DFT results

[r²SCAN] Sc₂Ba₂O₅ (space group #123): εs = 26.2
[GGA-PBEsol] LiYS₂ (space group #10): εs = 12.8
[r²SCAN] Al₂Se₅ (space group #87), under biaxial strain of -0.5% in the (001) plane: εs = 22.5
[r²SCAN] CaSiSeO₆ (space group #149): εs = 9.2
[r²SCAN] BeCdGeO4 (space group I-4): εs = 8.1
[GGA-PBEsol] Mg2SnGeO6 (space group R3): εs = 11.0
[r²SCAN] V₂Mg₂O₇ (space group #12), under biaxial strain of -0.5% in the (100) plane: εs = 42.0 [experimental value: unstrained V2Mg2O7 (P-1): static permittivity = 10.5 (polycrystal, microwave dielectric measurement)]
[r²SCAN] Zn3PI3 (space group Pm), -2.4% uniaxial strain along [100]: εs = 9.0